Computed values

Crystal, Symmetry, Theory, Shear modulus [GPa], Modulus of elasticity [GPa], measured
MoSn2, P6222, r2SCAN, 76, 190, -
LaAuSb2, P4/nmm, r2SCAN+rVV10, 32, 85, -
monoclinic Nb6C5, -, PBEsol, 174, 427, -
CaLaFeWO6, P1, r2SCAN+U+rVV10, 57, 152, -
Os2Ge, Pnma, r2SCAN, 128, 336, -
TiMoC2, R-3m, r2SCAN+rVV10, 222, 539, -
orthorhombic-II HfO2, -, r2SCAN, 104, 275, "HfO2 (P21/c): shear modulus 109.2 GPa (powder, sonic resonance at room temperature), Young's modulus 283.6 GPa (powder, sonic resonance at room temperature)"
NbTeSe, R3m, r2SCAN, 20, 48, -